Simulation summary

compound; space group; case; theory; result; measured
BN(110); F-43m; film thickness 12.8 Å; r²SCAN; ionization potential (IP) 6.93 eV; -
GaAlNP(11-20); R3m; film thickness 5.2 Å; GGA-PBE; near-Fermi-level density of states (DOS, window half-width ≈ 0.2 eV) 0.357 states/eV per atom; -
beta-Nb3Br8; -; -; HSE; computed VBM–CBM gap 0.17 eV; optical gap 0.37 eV (layer-dimerized low-temperature phase, single crystal, FTIR transmission spectroscopy)
gamma-GaSe; R3m; 2D slab, 1 layer thick; r2SCAN+rVV10; conduction band minimum below the vacuum level 3.65 eV; GaSe (phase not stated): electron affinity 3.35 eV
ordered In0.5Sc0.5N(11-20); P3m1; film thickness 5.3 Å; GGA-PBEsol; computed minimum direct band gap 1.170 eV; -
4H-PbI2; -; 2D slab, 1 layer thick; DFT-LDA; conduction band minimum below the vacuum level 4.19 eV; -
Ga2AlP2As; P3m1; (11-20) surface, 5.9 Å film; HSE06@PBE; ionization potential (IP) 5.77 eV; -
ordered Hf0.5Ti0.5N(110); P4/mmm; film thickness 10.9 Å; GGA-PBEsol; "mean distance to the closest neighbouring atom 2.132 Å; geometric slab thickness excluding atomic radii 8.850 Å; minimum nearest-neighbour distance 2.034 Å"; -
Si2SnGeO8; Cmm2; neutral Si vacancy (site 1 of 2), 24-atom cell; r²SCAN; "average displacement of first-nearest-neighbor atoms away from the defect site 0.132 Å; greatest distance moved by any host atom 0.164 Å"; -
Cs2PtH3F3; Fmm2; (110) surface, 6.2 Å film; HSE; computed minimum direct band gap 4.079 eV; -
Al6As4SbP; Cm; -; WC; formation energy from the elements -0.42 eV/atom; -
TiMo3N4; P-6m2; neutral Mo vacancy (site 2 of 2), 32-atom cell; PW91; near-Fermi-level density of states (DOS, window half-width ≈ 0.4 eV) 0.425 states/eV per atom; -